Computed values

Compound; Symmetry; System; Method; Remark; Result; measured
Ga6PNAs3Sb; Cm; +0.5% biaxial strain in the (010) plane; PBEsol; -; DOS near E_F (about ±0.4 eV) 0.089 states/eV per atom; -
trigonal In6PAs3Sb2; P3m1, No. 156; -; PBE; -; DOS near E_F (about ±0.4 eV) 0.477 states/eV per atom; -
tetragonal Ga8CuY2; P4/mmm, No. 123; -; PBEsol; -; DOS near E_F (about ±0.4 eV) 0.373 states/eV per atom; -
SnTiNb2S8; P3m1; on the lattice of SnZrNb2S8; LDA; -; DOS near E_F (about ±0.4 eV) 0.396 states/eV per atom; -
tetragonal V4TiHfH8; I-4, No. 82; -; r2SCAN; -; DOS near E_F (about ±0.4 eV) 0.464 states/eV per atom; -
trigonal Pt3Zr2S2Se8; P-3m1, No. 164; uniaxially strained by +3.6% along [11-20]; GFN1-xTB (tight binding); doubtful: it relaxed to a cell whose proportions differ from the given one's by over 8%; "DOS near E_F (about ±0.4 eV) 0.613 states/eV per atom; energy difference ΔE with respect to the unstrained lattice 4.042 meV/atom; longitudinal stress in uniaxial tension (+) or compression (−) 2.114 GPa"; -
monoclinic In7Cu2Ag2Au; P2, No. 3; -2% (001) biaxial strain; r2SCAN; -; "DOS near E_F (about ±0.4 eV) 0.333 states/eV per atom; average in-plane normal stress (+ tensile, − compressive) -1.189 GPa"; -
W2VCrN4; Pmm2; -1% uniaxial strain along [100]; optB88-vdW; -; DOS near E_F (about ±0.4 eV) 0.545 states/eV per atom; -
tetragonal PtAl2; I4/mcm, No. 140; -; PBEsol; -; DOS near E_F (about ±0.4 eV) 0.390 states/eV per atom; -
trigonal NbW3S5Se3; P3m1, No. 156; -; rev-vdW-DF2; -; DOS near E_F (about ±0.4 eV) 0.222 states/eV per atom; -
W3MoGe3Si5; P4mm; +1.2% biaxial strain in the (001) plane; PBEsol; -; "DOS near E_F (about ±0.4 eV) 0.161 states/eV per atom; energy difference ΔE with respect to the unstrained lattice 5.611 meV/atom; average in-plane normal stress (+ tensile, − compressive) 5.445 GPa"; -
CuCo; P-3m1; -; PBEsol; -; "DOS near E_F (about ±0.4 eV) 0.680 states/eV per atom; maximum atom-resolved spin moment 1.637 μ_B"; -
rhombohedral Ni2IrCoSi8; R-3m, No. 166; uniaxially strained by -2% along [0001]; r2SCAN; -; DOS near E_F (about ±0.4 eV) 0.182 states/eV per atom; -
cubic Mn2ZnSe4; Fd-3m, No. 227; uniaxially strained by +1.5% along [001]; PBEsol; doubtful; "DOS near E_F (about ±0.4 eV) 0.516 states/eV per atom; near-E_F spin polarization 28.07 %"; -
rhombohedral Ru3NbO8; R-3, No. 148; uniaxially strained by -3.6% along [1-100]; PBEsol; -; DOS near E_F (about ±0.4 eV) 0.655 states/eV per atom; -
Ge3Ga2S6; R3m; -; rev-vdW-DF2; -; DOS near E_F (about ±0.4 eV) 0.164 states/eV per atom; -
rhombohedral Co2BaAsPO8; R3, No. 146; -; r2SCAN; doubtful: the run may have ended in a false, metastable or unconverged electronic or spin state; "DOS near E_F (about ±0.4 eV) 0.275 states/eV per atom; near-E_F spin polarization -100 %; maximum atom-resolved spin moment 2.709 μ_B"; -
monoclinic NbTaZrN3; C2/c, No. 15; -; PBE; -; DOS near E_F (about ±0.4 eV) 0.346 states/eV per atom; -
FePO4; Cmcm; -; LDA; -; "DOS near E_F (about ±0.4 eV) 0.351 states/eV per atom; near-E_F spin polarization -22.07 %; maximum atom-resolved spin moment 3.725 μ_B"; FePO4 (Pnma): ordered moment = 4.15 μB (for Fe, at 2 K, by neutron diffraction, on a powder)
trigonal TaSiC2; P3m1, No. 156; biaxially strained by +2.4% in the (0001) plane, cell otherwise fixed; PBEsol; -; "DOS near E_F (about ±0.4 eV) 0.285 states/eV per atom; energy difference ΔE with respect to the unstrained lattice 20.55 meV/atom; average in-plane normal stress (+ tensile, − compressive) 10.85 GPa"; -
Nb2Se3Te; P3m1; -; PBE; -; DOS near E_F (about ±0.4 eV) 0.633 states/eV per atom; -
orthorhombic RuCo3Si8; Cmmm, No. 65; -; PBEsol; -; DOS near E_F (about ±0.4 eV) 0.397 states/eV per atom; -
MnAsO3; R3m; -; PBEsol; -; "DOS near E_F (about ±0.4 eV) 0.153 states/eV per atom; near-E_F spin polarization 93.52 %; maximum atom-resolved spin moment 3.661 μ_B"; -
spinel Ni3O4; -; +3.6% shear deformation between [001] and [110]; PBE; -; DOS near E_F (about ±0.4 eV) 0.620 states/eV per atom; -